Computed values

CsScSe2 (C2/c) by SOGGA (remark: without LO-TO splitting) → highest Γ-point phonon frequency 368 cm^-1
Mg3Sc2O6 (R3m) by SevenNet-l3i5 (machine-learned potential) (remark: without LO-TO splitting) → highest Γ-point phonon frequency 656 cm^-1
In4BNSb4 (R3m) by PET-OMat-S (machine-learned potential) (remark: without LO-TO splitting) → highest Γ-point phonon frequency 505 cm^-1
LiHg2TlTe4 (I-42m) by GGA-PBEsol (remark: without LO-TO splitting) → highest Γ-point phonon frequency 331 cm^-1
gray As, +1.2% biaxial strain in the (0001) plane by PBEsol+D3(BJ) (remark: without LO-TO splitting) → highest Γ-point phonon frequency 223 cm^-1; vs lab value: unstrained As (A7, R-3m): highest zone-centre phonon 257 cm⁻¹ (A1g mode, approximate, Raman spectroscopy)
antiperovskite Cu4N (Pm-3m) by GGA-PBEsol (remark: without LO-TO splitting) → highest Γ-point phonon frequency 623 cm^-1
palladium iron boride (PdFe5B2) (Immm) by MACE-MPA-0 (machine-learned potential) (remark: without LO-TO splitting) → highest Γ-point phonon frequency 485 cm^-1
magnesium lead sulfide (Mg2PbS3) (P-3m1) by MACE-MPA-0 (machine-learned potential) (remark: without LO-TO splitting) → highest Γ-point phonon frequency 347 cm^-1
V3Cu intermetallic (Cmmm) by GGA-PBEsol (remark: without LO-TO splitting) → highest Γ-point phonon frequency 285 cm^-1
Sc2SbS (R-3m) by SevenNet-l3i5 (machine-learned potential) (remark: without LO-TO splitting) → highest Γ-point phonon frequency 315 cm^-1
Cu2ZnTiS2Se2 (Fmm2) by PET-MAD-S 1.6 (machine-learned potential) (remark: without LO-TO splitting) → highest Γ-point phonon frequency 390 cm^-1
LuCuBi2 intermetallic (P4/nmm) by HSE06 hybrid DFT (remark: without LO-TO splitting) → highest Γ-point phonon frequency 136 cm^-1
C15H10O2 (P-1), at 1 GPa by PET-OMat-S+D3(BJ) (machine-learned potential) (remark: without LO-TO splitting) → highest Γ-point phonon frequency 3173 cm^-1
Au2SiSTe2 (I4mm) by PET-OMat-S (machine-learned potential) (remark: without LO-TO splitting) → highest Γ-point phonon frequency 394 cm^-1
scandium tantalum oxide (ScTa3O9) (Pnma) by r2SCAN meta-GGA (remark: without LO-TO splitting) → highest Γ-point phonon frequency 921 cm^-1
Ti3WRu3Co (P4mm) by GGA-PBEsol (remark: without LO-TO splitting) → highest Γ-point phonon frequency 346 cm^-1
La2Ni3Pd4 intermetallic (Fmmm) by MACE-MPA-0 (machine-learned potential) (remark: without LO-TO splitting) → highest Γ-point phonon frequency 203 cm^-1
Mg3Zn3S2Se4 (P3m1) by PET-MAD-S 1.6 (machine-learned potential) (remark: without LO-TO splitting) → highest Γ-point phonon frequency 386 cm^-1
Sc2Pt2Al intermetallic (Immm) by GGA-PBEsol (remark: without LO-TO splitting) → highest Γ-point phonon frequency 364 cm^-1
InSeBr (P2_1/m) by PET-OMat-S+D3(BJ) (machine-learned potential) (remark: without LO-TO splitting) → highest Γ-point phonon frequency 216 cm^-1
BaSe2S (P-42_1m) by MACE-MPA-0 (machine-learned potential) (remark: without LO-TO splitting) → highest Γ-point phonon frequency 321 cm^-1
platinum cobalt germanide (PtCo2Ge4) (R-3m) by MACE-MPA-0 (machine-learned potential) (remark: without LO-TO splitting) → highest Γ-point phonon frequency 249 cm^-1
zinc blende SiGe by GGA-PBEsol (remark: without LO-TO splitting) → highest Γ-point phonon frequency 409 cm^-1; vs lab value: Si0.5Ge0.5 (diamond-type random alloy, Fd-3m): highest zone-centre phonon 490 cm⁻¹ (film, 300 K, Raman scattering)
lutetium zinc germanide (LuZnGe) (P6_3/mmc) by rev-vdW-DF2 (remark: without LO-TO splitting) → highest Γ-point phonon frequency 250 cm^-1